Calculated properties

| crystal | symmetry | system | method | result | observed |
|---|---|---|---|---|---|
| Zn2BiSbO6 | R-3 | V_Zn^{0}, cell size N_atoms = 40 | r2SCAN+D3(BJ)-ATM | theoretical widest gap near the Fermi level 2.705 eV; theoretical gap between filled and empty levels 0.000 eV | - |
| americium(III) chloride (AmCl3) | P63/m | - | LDA+U | volume 23.2 Å³ per atom | volume = 24.86 Å³/atom (diffraction) |